DFT results

Within PBE+U, MnCoCsF6 in Imma, no. 74 is found to have a largest spin moment on one atom of 3.890 μB.

Within r2SCAN meta-GGA, MoLiP2O8 in P3, no. 143 is found to have a largest spin moment on one atom of 0.936 μB.

Within PBE+U, SnMnF4 in C2/c, no. 15 is found to have a largest spin moment on one atom of 4.660 μB.

Within SCAN, rock-salt NiO ((001) plane strained biaxially by +2.4%) (remark: not the ground state; doubtful) is found to have a largest spin moment on one atom of 1.704 μB. Measurements on unstrained NiO (rocksalt (cubic), antiferromagnetic, Fm-3m) find an ordered moment of 1.77 μB (for Ni).

MoWV2S8 in P-6m2, no. 187 was studied in HSE06 hybrid DFT, where its largest spin moment on one atom equals 0.986 μB.

Within GGA-PBE, ScCo4Si2 in P42/mnm is found to have a largest spin moment on one atom of 0.250 μB.

Within HSEsol, CrSBr in Pmmn is found to have a largest spin moment on one atom of 3.100 μB. Measurements on it find an ordered moment of 3.09 μB (orthorhombic FeOCl-type, for Cr, 1.8 K, neutron powder diffraction).

NiCs2O2 in I4/mmm, no. 139 was studied in LAK, where its largest spin moment on one atom equals 1.310 μB.

Within HSE06 hybrid DFT, NaKMnF4 in I4mm is found to have a largest spin moment on one atom of 4.628 μB.

Within r2SCAN meta-GGA, W2VNaO8 in P2/c, no. 13 is found to have a largest spin moment on one atom of 1.790 μB.

Within r2SCAN meta-GGA, Fe5Cr2Li5O12 in C2, no. 5 is found to have a largest spin moment on one atom of 4.090 μB.

Within HSEsol, a two-dimensional structure of CrCoS2Br2 is found to have a largest spin moment on one atom of 2.729 μB.

PbMn7O12 in Im-3, no. 204 was studied in PBE+U, where its largest spin moment on one atom equals 4.010 μB. As measured, PbMn7O12 (R-3) has an ordered moment of 3.64 μB (for Mn, the largest of three sites' main Fourier components, at 1.5 K, by neutron diffraction, on a powder).

Within GGA-PBE, In2V3NbB in Fd-3m, no. 227 is found to have a largest spin moment on one atom of 0.000 μB.

NaCl-type GdN ((110) plane strained biaxially by +1%) was studied in HSE06 hybrid DFT, where its largest spin moment on one atom equals 6.876 μB. When GdN (Fm-3m) is measured, the ordered moment is 7 μB (film, 79.4 nm, for Gd, SQUID saturation magnetisation).

Within PBE+U, Co2Na2Si2O7 in Ama2, no. 40 is found to have a largest spin moment on one atom of 2.690 μB.